DFT results

With PBEsol, we obtain for HfZrTi2Si4 in Pm (+1% biaxial strain in the (010) plane) an a-axis length of 5.172 Å, a lattice parameter b of 3.666 Å, a c-axis length of 6.734 Å, a calculated density of 6.214 g cm⁻³, an avg. NN distance rNN of 2.525 Å and a shortest center-to-vertex distance in the Zr coordination polyhedron of 2.686 Å.

Calculations on Fe₂CoPtNi₈ in Amm2, #38 with PBEsol yield an a-axis length of 3.530 Å, a lattice parameter b of 4.980 Å, a c-axis length of 14.97 Å, a calculated density of 10.54 g cm⁻³, an avg. NN distance rNN of 2.441 Å and a shortest center-to-vertex distance in the Pt coordination polyhedron of 2.490 Å.

In the lab, FeSi (P213) shows a = 4.486 Å (B20 cubic chiral, single crystal, 300 K, single-crystal X-ray diffraction) and a density of 6.16 g/cm³ (X-ray). Calculations on epsilon-FeSi in P213 with r2SCAN yield an a-axis length of 4.405 Å, a calculated density of 6.524 g cm⁻³, an avg. NN distance rNN of 2.257 Å, a shortest center-to-vertex distance in the Fe coordination polyhedron of 2.257 Å and a distance from Fe to its farthest first-shell neighbor of 2.701 Å.

Calculations on Sr₄ZrMn₃O₁₂ in Cmmm, #65 with PBE+U yield an a-axis length of 7.915 Å, a lattice parameter b of 15.66 Å and a c-axis length of 4.028 Å.

Calculations on Ga3As2Sb in P3m1 with PBE yield an a-axis length of 4.181 Å, a c-axis length of 20.48 Å, a calculated density of 5.150 g cm⁻³, an avg. NN distance rNN of 2.518 Å, a shortest center-to-vertex distance in the Sb coordination polyhedron of 2.613 Å and a distance from Sb to its farthest first-shell neighbor of 2.687 Å.

With PBEsol, we obtain for AuCuAl₂O₄ in P6̄m2, #187 (at 9 GPa) an a-axis length of 2.825 Å, a c-axis length of 11.63 Å, a calculated density of 7.818 g cm⁻³, an avg. NN distance rNN of 1.890 Å and a mean distance between the aluminum site and the 6 closest atoms of 1.889 Å.

With PBEsol, we obtain for HfTi₅N₆ in P2/m, #10 (-2.4% (001) biaxial strain) an a-axis length of 5.098 Å, a lattice parameter b of 2.947 Å, a c-axis length of 7.503 Å, a calculated density of 7.393 g cm⁻³, an avg. NN distance rNN of 2.084 Å and a shortest center-to-vertex distance in the Hf coordination polyhedron of 2.153 Å.

Calculations on Ge₅Si₇ in Cm, #8 (-0.5% (001) biaxial strain) with PBEsol yield an a-axis length of 20.31 Å, a lattice parameter b of 3.903 Å, a c-axis length of 6.790 Å, a calculated density of 3.672 g cm⁻³, an avg. NN distance rNN of 2.372 Å and a shortest center-to-vertex distance in the Ge coordination polyhedron of 2.392 Å.

Calculations on In₂Al₃NP₄ in R3m, #160 (at 4 GPa) with PBEsol yield an a-axis length of 3.774 Å, a c-axis length of 46.98 Å, a calculated density of 3.855 g cm⁻³, an avg. NN distance rNN of 2.252 Å, a shortest center-to-vertex distance in the Al coordination polyhedron of 1.870 Å and a distance from Al to its farthest first-shell neighbor of 2.329 Å.

Calculations on WSSe in P-3m1 (-1.2% biaxial strain in the (0001) plane) with PBE+D3(BJ) yield an a-axis length of 3.177 Å, a c-axis length of 12.53 Å, a calculated density of 8.943 g cm⁻³, an avg. NN distance rNN of 2.445 Å, a shortest center-to-vertex distance in the S coordination polyhedron of 2.405 Å and a distance from S to its farthest first-shell neighbor of 2.405 Å.

With PBEsol, we obtain for CsErSe₄ in P4/nbm, #125 (under uniaxial strain of +1.6% in the [001] direction) (remark: not the ground state) an a-axis length of 6.117 Å, a c-axis length of 9.133 Å, a calculated density of 5.987 g cm⁻³, an avg. NN distance rNN of 2.708 Å, a shortest center-to-vertex distance in the Er coordination polyhedron of 2.944 Å and a distance from Er to its farthest first-shell neighbor of 2.944 Å.

Calculations on Sc₂GeHfO₇ in Cm, #8 with r2SCAN yield an a-axis length of 6.602 Å, a lattice parameter b of 8.789 Å, a c-axis length of 5.233 Å, a calculated density of 5.059 g cm⁻³, an avg. NN distance rNN of 1.876 Å and an angle β between the conventional lattice vectors a and c of 101.6 degrees.

Experiment gives IrTe2 (Pa-3) a = 6.432 Å (powder). Experiment gives IrTe2 (P-3m1) a density of 10.3 g/cm³ (X-ray density). Calculations on pyrite IrTe₂ with PBE yield an a-axis length of 6.541 Å, a calculated density of 10.62 g cm⁻³, an avg. NN distance rNN of 2.697 Å, a shortest center-to-vertex distance in the Ir coordination polyhedron of 2.697 Å and a distance from Ir to its farthest first-shell neighbor of 2.697 Å.

With PBE+D3(BJ), we obtain for Cu₂CdSnO₄ in P3̄m1, #164 (at 3 GPa) an a-axis length of 3.245 Å, a c-axis length of 10.80 Å, a calculated density of 7.122 g cm⁻³, an avg. NN distance rNN of 2.122 Å and a ΔV/V of -4.745 %.

Calculations on GeSiCSn in Pmn21 (+3% uniaxial strain along [100]) with PBEsol yield an a-axis length of 3.192 Å, a lattice parameter b of 8.637 Å, a c-axis length of 4.922 Å, a calculated density of 5.663 g cm⁻³, an avg. NN distance rNN of 2.138 Å and a shortest center-to-vertex distance in the Si coordination polyhedron of 1.860 Å.

With r2SCAN, we obtain for TiNbRu₄Al₂ in R3̄m, #166 an a-axis length of 4.316 Å, a c-axis length of 21.14 Å, a calculated density of 8.749 g cm⁻³, an avg. NN distance rNN of 2.623 Å, a shortest center-to-vertex distance in the Nb coordination polyhedron of 2.645 Å and a distance from Nb to its farthest first-shell neighbor of 2.645 Å.

Calculations on HfNbN₂ in Cm, #8 (+1% (001) biaxial strain) with r2SCAN yield an a-axis length of 16.52 Å, a lattice parameter b of 3.173 Å, a c-axis length of 5.461 Å, a calculated density of 11.01 g cm⁻³, an avg. NN distance rNN of 2.209 Å and a shortest center-to-vertex distance in the N coordination polyhedron of 2.180 Å.

As measured, unstrained NaZnAs (C38, P4/nmm) has a = 4.176, c = 7.088 Å. With PBEsol, we obtain for NaZnAs in P4/nmm, #129 (+2.25% (001) biaxial strain) an a-axis length of 4.217 Å, a c-axis length of 6.938 Å, a calculated density of 4.396 g cm⁻³, an avg. NN distance rNN of 2.729 Å, a shortest center-to-vertex distance in the As coordination polyhedron of 2.587 Å and a distance from As to its farthest first-shell neighbor of 2.587 Å.

Calculations on HfTi₂VSi₄ in Pmmm, #47 with PBE yield an a-axis length of 3.615 Å, a lattice parameter b of 4.367 Å, a c-axis length of 7.583 Å, a calculated density of 6.070 g cm⁻³ and an avg. NN distance rNN of 2.587 Å.

In the lab, KAg2AsO4 (I-42m) shows a = 5.903, c = 7.082 Å (293 K, diffraction). With PBEsol, we obtain for KAg₂AsO₄ in I4̄2m, #121 an a-axis length of 5.889 Å, a c-axis length of 6.931 Å, a calculated density of 5.440 g cm⁻³ and an avg. NN distance rNN of 2.008 Å.

With PBEsol, we obtain for GeSi₂O₆ in C222, #21 (-1% (100) biaxial strain) an a-axis length of 5.224 Å, a lattice parameter b of 8.993 Å, a c-axis length of 5.638 Å, a calculated density of 2.819 g cm⁻³, an avg. NN distance rNN of 1.638 Å and an out-of-plane strain normal to (100) of 0.999 %.

With r2SCAN+rVV10, we obtain for alpha-Hg₂MoO₄ (under uniaxial strain of +2.4% in the [001] direction) an a-axis length of 8.685 Å, a lattice parameter b of 11.48 Å, a c-axis length of 5.013 Å, a calculated density of 8.223 g cm⁻³, an avg. NN distance rNN of 1.914 Å and a shortest center-to-vertex distance in the O coordination polyhedron of 1.747 Å.

Experimentally, ZnP2O6 (Cc) has a = 7.635, b = 7.608, c = 16.335 Å (single crystal, 293 K, single-crystal X-ray diffraction, on the paper's own axes). Experimentally, unstrained ZnP2O6 (amorphous) has a density of 2.88 g/cm³ (melt-quenched glass). Calculations on β-ZnP₂O₆ (under uniaxial strain of -0.5% in the [010] direction) with PBEsol yield an a-axis length of 7.688 Å, a lattice parameter b of 7.626 Å, a c-axis length of 16.47 Å, a calculated density of 3.075 g cm⁻³, an avg. NN distance rNN of 1.563 Å and a shortest center-to-vertex distance in the P coordination polyhedron of 1.488 Å.

Calculations on ZnWO3 in R-3c (+1.5% uniaxial strain along [11-20]) with PBEsol yield an a-axis length of 5.426 Å, a c-axis length of 12.27 Å, a calculated density of 9.385 g cm⁻³, an avg. NN distance rNN of 2.006 Å, a shortest center-to-vertex distance in the Zn coordination polyhedron of 2.009 Å and a distance from Zn to its farthest first-shell neighbor of 2.020 Å.

Calculations on Sc2InN3 in C2/m (+0.8% biaxial strain in the (001) plane) with LDA yield an a-axis length of 10.59 Å, a lattice parameter b of 3.201 Å, a c-axis length of 8.976 Å, a calculated density of 5.992 g cm⁻³, an avg. NN distance rNN of 2.202 Å and a shortest center-to-vertex distance in the Sc coordination polyhedron of 2.151 Å.

Calculations on ordered LiCl₀.₇₅Br₀.₂₅ in C2/m, #12 with PBEsol yield an a-axis length of 12.08 Å, a lattice parameter b of 3.645 Å, a c-axis length of 6.321 Å, a calculated density of 2.594 g cm⁻³, an avg. NN distance rNN of 2.527 Å and an angle β between the conventional lattice vectors a and c of 100.0 degrees.

Calculations on CuAu-I Al₀.₅Ga₀.₅As with PBE yield an a-axis length of 4.062 Å, a c-axis length of 5.736 Å, a calculated density of 4.325 g cm⁻³ and an avg. NN distance rNN of 2.484 Å.

With PBEsol, we obtain for ScVGe₄ in F222, #22 an a-axis length of 5.019 Å, a lattice parameter b of 8.587 Å, a c-axis length of 8.822 Å, a calculated density of 6.751 g cm⁻³ and an avg. NN distance rNN of 2.635 Å.

When CaSO4 (Cmcm) is measured, a = 6.996 Å (295 K, Guinier X-ray powder diffraction, on the paper's own axes) and the density is 2.9 g/cm³ (anhydrite, given as specific gravity). With r2SCAN, we obtain for anhydrite (CaSO₄) in Cmcm, #63 an a-axis length of 7.006 Å, a lattice parameter b of 6.204 Å, a c-axis length of 7.011 Å, a calculated density of 2.967 g cm⁻³ and an avg. NN distance rNN of 1.624 Å.

Calculations on MnCoPd2 in Pmmm (-1.2% biaxial strain in the (100) plane) with PBE yield an a-axis length of 2.797 Å, a lattice parameter b of 3.677 Å, a c-axis length of 5.400 Å, a calculated density of 9.768 g cm⁻³, an avg. NN distance rNN of 2.658 Å and a shortest center-to-vertex distance in the Mn coordination polyhedron of 2.691 Å.

Calculations on CuAg7O4 in R-3m with PBE yield an a-axis length of 6.998 Å, a c-axis length of 15.12 Å, a calculated density of 6.859 g cm⁻³, an avg. NN distance rNN of 2.025 Å, a shortest center-to-vertex distance in the Ag coordination polyhedron of 2.060 Å and a distance from Ag to its farthest first-shell neighbor of 2.133 Å.

With PBEsol, we obtain for MgZnAl₄O₈ in F4̄3m, #216 an a-axis length of 8.121 Å, a calculated density of 4.038 g cm⁻³, an avg. NN distance rNN of 1.928 Å, a shortest center-to-vertex distance in the Zn coordination polyhedron of 1.951 Å and a distance from Zn to its farthest first-shell neighbor of 1.951 Å.